Q: What does PET-OMAD-S (machine-learned potential) give for rhombohedral Li2Cu intermetallic (space group R3m, #160) (remark: without LO-TO splitting)?
A: The highest-frequency Γ mode without LO–TO splitting is 355 cm-1.

Task: estimate the MACE-MPA-0 (machine-learned potential) result for orthorhombic IrCuAl intermetallic (space group Fmmm, #69) (remark: without LO-TO splitting).
Answer: highest-frequency Γ mode without LO–TO splitting 366 cm-1

Q: What does PBE give for MoPt2-type VPt2 (remark: without LO-TO splitting)?
A: The highest-frequency Γ mode without LO–TO splitting is 215 cm-1.

Q: What does rev-vdW-DF2 give for L12 LiAl3 (remark: without LO-TO splitting)?
A: The highest-frequency Γ mode without LO–TO splitting is 362 cm-1.

Q: What does LDA give for HgTi3 (space group Pm-3m) (remark: without LO-TO splitting)?
A: The highest-frequency Γ mode without LO–TO splitting is 246 cm-1.

Task: estimate the MACE-MPA-0 (machine-learned potential) result for Ba2IrO4 (space group I4/mmm) (+3% uniaxial strain along [100]) (remark: without LO-TO splitting).
Answer: highest-frequency Γ mode without LO–TO splitting 525 cm-1

Task: estimate the PET-OMAD-S (machine-learned potential) result for L12 Pd3Au (space group Pm-3m, #221) ((110)-plane biaxial strain: -2%) (remark: without LO-TO splitting).
Answer: highest-frequency Γ mode without LO–TO splitting 223 cm-1

Task: estimate the LDA result for wurtzite InAs (space group P63mc) (remark: without LO-TO splitting).
Answer: highest-frequency Γ mode without LO–TO splitting 218 cm-1
In the lab, InAs (P63mc) shows a highest zone-centre phonon of 217.2 cm⁻¹ (nanostructure, 78 K, Raman scattering).

Task: estimate the EAM (force field) result for tetragonal FePt4Ni3 intermetallic (space group P4mm, #99) (remark: without LO-TO splitting).
Answer: highest-frequency Γ mode without LO–TO splitting 261 cm-1

Task: estimate the PBE result for Mg3P2 (space group Pn-3m) (remark: without LO-TO splitting).
Answer: highest-frequency Γ mode without LO–TO splitting 377 cm-1

Task: estimate the EAM (force field) result for hcp gold (space group P6_3/mmc, #194) ((11-20)-plane biaxial strain: -0.5%) (remark: without LO-TO splitting).
Answer: highest-frequency Γ mode without LO–TO splitting 132 cm-1

Q: What does PBEsol give for ZrHfO4 (space group P4/mmm) (at 10 GPa) (remark: without LO-TO splitting)?
A: The highest-frequency Γ mode without LO–TO splitting is 715 cm-1.